Calculated properties

magnesiochromite (MgCr$_{2}$O$_{4}$)
functional: optB88-vdW
lattice parameter along the a axis: 8.361 angstrom
experimental value: a = 8.333 Å (picrochromite, spinel, 299 K, X-ray diffraction)

K2ReH9 (space group P-62m)
functional: r²SCAN
lattice parameter along the a axis: 9.508 angstrom
length of lattice vector c: 5.516 angstrom
experimental value: a = 9.585, c = 5.532 Å (powder, synchrotron X-ray diffraction)

tetragonal Mn$_{2}$Sb
functional: B3LYP
lattice parameter along the a axis: 4.371 angstrom
length of lattice vector c: 6.559 angstrom
experimental value: a = 4.077, c = 6.545 Å (295 K, powder X-ray diffraction)

V$_{2}$GeC (space group P6$_{3}$/mmc)
functional: r2SCAN-L
lattice parameter along the a axis: 3.015 angstrom
length of lattice vector c: 12.044 angstrom
experimental value: a = 2.999, c = 12.242 Å (293 K, powder XRD)

Cd$_{4}$P$_{2}$I$_{3}$ (space group Pbca)
functional: HSE
lattice parameter along the a axis: 12.725 angstrom
lattice parameter b: 13.107 angstrom
length of lattice vector c: 12.819 angstrom
experimental value: a = 12.654, b = 12.89, c = 12.725 Å (diffraction, on the paper's own axes)

CaAl$_{2}$Si$_{2}$O$_{7}$(OH)$_{2}$·H$_{2}$O (space group Cmcm)
functional: r2SCAN0
lattice parameter along the a axis: 5.790 angstrom
lattice parameter b: 8.776 angstrom
length of lattice vector c: 13.068 angstrom
experimental value: a = 5.85, b = 8.79, c = 13.122 Å (295 K, diffraction, on the paper's own axes)

pyrite-type RuS$_{2}$
functional: r2SCAN+D4
lattice parameter along the a axis: 5.615 angstrom
experimental value: a = 5.57 Å (laurite, artificial crystals, X-ray diffraction)

2MC-Sb$_{5}$O$_{7}$I
functional: r2SCAN+D3
lattice parameter along the a axis: 6.790 angstrom
lattice parameter b: 12.697 angstrom
length of lattice vector c: 13.505 angstrom
interaxial angle β: 121.19 deg

AlN (space group F-43m)
functional: rVV10
lattice parameter along the a axis: 4.416 angstrom
experimental value: a = 4.36 Å (zincblende)

CdCl2-type NiCl2 (space group R-3m)
functional: revPBE+D3
remark: D3 may have made this false
lattice parameter along the a axis: 3.449 angstrom
length of lattice vector c: 16.798 angstrom
experimental value: a = 3.48 Å

Ca5(PO4)3F (space group P63/m)
functional: BEEF-vdW
lattice parameter along the a axis: 9.541 angstrom
length of lattice vector c: 6.933 angstrom
experimental value: a = 9.38, c = 6.89 Å (H5_7 type)

alpha-CuSCN
functional: GGA-PBE
lattice parameter along the a axis: 6.710 angstrom
lattice parameter b: 11.026 angstrom
length of lattice vector c: 7.270 angstrom
experimental value: a = 6.662, b = 10.994, c = 7.224 Å (diffraction, on the paper's own axes)

brownmillerite Ca$_{2}$Fe$_{2}$O$_{5}$
functional: r²SCAN
lattice parameter along the a axis: 5.425 angstrom
lattice parameter b: 14.684 angstrom
length of lattice vector c: 5.574 angstrom
experimental value: a = 5.426, c = 5.597 Å (powder, 295 K, X-ray Rietveld refinement, on the paper's own axes)

EuMnO3 (space group Pnma)
functional: B3LYP
lattice parameter along the a axis: 6.006 angstrom
lattice parameter b: 7.434 angstrom
length of lattice vector c: 5.428 angstrom
experimental value: a = 5.866, b = 7.448, c = 5.34 Å (diffraction, on the paper's own axes)

YAG (Y$_{3}$Al$_{5}$O$_{12}$)
functional: GGA-PBEsol
lattice parameter along the a axis: 11.992 angstrom
experimental value: a = 12 Å (cubic)

L12 ScRh$_{3}$
functional: RPBE
lattice parameter along the a axis: 3.956 angstrom
experimental value: a = 3.898 Å (ordered Cu3Au type)